First-principles data

compound, space group, case, functional, remark, result, lab value
Bi2STe2, -, sheet, PBE+D3, doubtful, E_vac − E_CBM 5.0 eV, -
orthorhombic Cd₂PbO₄ (cadmium lead oxide), Pbam, -, DFT (LDA), -, calculated band-gap energy 0.0 eV, Cd2PbO4 (amorphous): optical gap 1.8 eV
Li2NbBiO6, R3, -, optB88-vdW, -, calculated smallest valence-to-conduction band gap at the same k-point 1.475 eV, -
cubic Cd₃SnTe₄ (cadmium tin telluride), Pm-3m, -, HSEsol, -, calculated band-gap energy 0.0 eV, -
wurtzite CdSe, P63mc, -, revPBE+D3(BJ), -, atomic volume 28 Å³/atom, volume 28.05 Å³/atom (diffraction)
tetragonal Pb₂HfSnO₆ (lead hafnium tin oxide), I4mm, P = 2 GPa, AM05, -, average electron effective mass 0.31 m0, -
CuGaO2, R3m, at 1.5 GPa, DFT-r2SCAN, -, electronic DOS in a window of about ±0.2 eV centered on the Fermi energy 0.359 states/eV per atom; mean carrier speed at the Fermi energy 1.724 10⁵ m/s, -
orthorhombic LiZnF₃ (lithium zinc fluoride), Cmcm, P = 4 GPa, MACE-MPA-0 (machine-learned potential), -, atomic volume 10 Å³/atom, -
trigonal Te, P3121, +2% uniaxial strain along [1-100], LDA (VWN), doubtful: the gap is so narrow that the bands may be crossed or inverted, calculated band-gap energy 0.0 eV, unstrained Te (P3121): band gap 0.33 eV (298 K)
WMoSeTe3, P3m1, -, DFT-PBEsol, -, calculated band-gap energy 0.6 eV, -
tetragonal CrTiN₂ (chromium titanium nitride), P4/mmm, [001] axis strained uniaxially by +3.6%, DFT-PBEsol, -, mean lateral strain ε_lat -0.540 %, -
tetragonal ordered In₀.₅Al₀.₅Sb, P-4m2, -, PET-OMat-S+D3(BJ) (machine-learned potential), -, vt (polycrystal) 2.075 km/s; Debye temperature (elastic) 217.4 K, -
trigonal Ag₂PtF₆ (silver platinum fluoride), P-3m1, -, GW (G0W0 from PBE), -, calculated smallest valence-to-conduction band gap at the same k-point 4.118 eV, -
alpha-PbO2-type MgH₂, -, initial space group Pca2_1, PET-OMat-S (machine-learned potential), -, atomic volume 10 Å³/atom, MgH2 (P42/mnm): volume 10.27 Å³/atom (diffraction)
Pd2LiBi, P4/mmm, P4/mmm order with 67% unlike pairs, SevenNet-0 (machine-learned potential), -, energy per atom referenced to the Fm-3m atomic arrangement -5.867 meV/atom, -
HfGeO4, P-4m2, on the lattice of HfTiO4, DFT-r2SCAN, -, calculated band-gap energy 1.3 eV, -
monoclinic ZrGeO₄, P2/c, cell parameters taken from ZrTiO₄, DFT-PBE, -, mean distance to the closest neighbouring atom 1.952 angstrom; average nearest-neighbor distance at the 6-coordinate Ge site 1.974 angstrom, -
orthorhombic Ta₃CN₂, Imm2, (001) plane strained biaxially by +3%, MACE-MPA-0 (machine-learned potential), -, strain-induced change in total energy 23.73 meV/atom; avg. in-plane stress (+ = tension) 10.58 GPa, -
cubic Ti, Im-3m, -, DFT-r2SCAN, -, atomic volume 17 Å³/atom, "volume 17.68 Å³/atom (298 K, diffraction)"
tetragonal PbGeSe₂, P4mm, -, rVV10, -, ΔEf -0.2 eV per atom, -
trigonal Ge₂Ni₂O₅, P-3m1, -, rev-vdW-DF2, -, electronic DOS in a window of about ±0.2 eV centered on the Fermi energy 0.726 states/eV per atom; electron spin polarization in an energy window around EF -28.80 %; maximum spin magnetic moment on a single atom 0.878 μ_B, -
Al2NP, R3m, -, DFT (LDA), -, atomic volume 15 Å³/atom, -
tetragonal VMoN₂ (vanadium molybdenum nitride), P4/mmm, -, RPBE, -, net magnetic moment μ 0.2 μ_B/atom, -
tetragonal PtMn intermetallic, P4/mmm, [001] axis strained uniaxially by +1%, DFT-PBEsol, "doubtful: the run may have ended in a false, metastable or unconverged electronic or spin state", atomic volume 14 Å³/atom, unstrained PtMn (P4/mmm): volume 13.79 Å³/atom (diffraction)
monoclinic Sc₄InBN₆, Cm, -, DFT-PBEsol, -, ΔEf -1.2 eV per atom, -
rhombohedral ordered Si₀.₅Ge₀.₂₅Sn₀.₂₅, R3m, [1-100] axis strained uniaxially by +2.4%, LDA (VWN), -, calculated band-gap energy 0.0 eV, -
cubic TlPbI₃ (thallium lead iodide), Pm-3m, -, revPBE, -, elastic tensor component C44 2.29 GPa; VRH Poisson's ratio 0.329, -
M'-YTaO₄, P2/c, -, HSE06@PBE, -, calculated smallest valence-to-conduction band gap at the same k-point 6.372 eV, "YTaO4 (C2/c): optical gap 5.0 eV (single crystal, absorption edge from Tauc plots of polarized transmittance)"
MoW₃S₂Se₆, -, "atomically thin sheet, biaxial strain ε∥ = +2%", r²SCAN+rVV10, -, calculated smallest valence-to-conduction band gap at the same k-point 1.472 eV, -
hexagonal ordered Ge₀.₇₅Sn₀.₂₅, P6₃mc, -, DFT-PBEsol, -, softest optical mode frequency at q = 0 (negative if unstable) 36.83 1/cm, -
orthorhombic Na₄TiP₂O₉, Cmme, strained +4.5% in shear between [010] and [100], DFT-r2SCAN, -, strain-induced change in total energy 1.009 meV/atom; shear stress τ 0.855 GPa, -
trigonal TiS₂ (titanium sulfide), P-3m1, (0001) plane strained biaxially by +0.5%, GFN1-xTB (tight binding), doubtful: it relaxed to a cell whose proportions differ from the given one's by over 8%, calculated band-gap energy 0.0 eV, "unstrained TiS2 (CdI2 type, P-3m1): band gap 0.3 eV (single crystal)"